Simulation summary

- LaBiO2Se (P21/m): SevenNet-l3i5 (machine-learned potential) volume 21.5 Å³/atom
- Ti₂TaMo₃ (P4mm, no. 99): r2SCAN volume 16.2 Å³/atom
- Cd2Ge2PAs3 (C2): r2SCAN volume 24.6 Å³/atom
- Ag₂GeS₃ (Cm, no. 8): PBEsol volume 21.6 Å³/atom; vs expt.: Ag2GeS3 (Cmc21): volume = 22.06 Å³/atom (diffraction)